ScAlO$_{3}$ (scandium orthoaluminate) (space group R-3) by r2SCAN meta-GGA (remark: doubtful) → hole mass (harmonic mean over directions) 2.026 m_e
4H-carborundum by WC → computed smallest direct gap 3.260 eV; vs measured: SiC (3C, F-43m): smallest direct gap = 6.0 eV (298 K)
MnP-type platinum monosilicide(100) surface, thickness t = 8.4 Å by PET-MAD-S 1.6 (machine-learned potential) → surface energy 1.52 J/m²
Ga$_{2}$Te$_{5}$ (digallium pentatelluride) (space group I4/m) by r2SCAN meta-GGA → lattice constant a 8.147 Å, lattice constant c 6.919 Å; vs measured: a = 7.913, c = 6.848 Å (X-ray diffraction)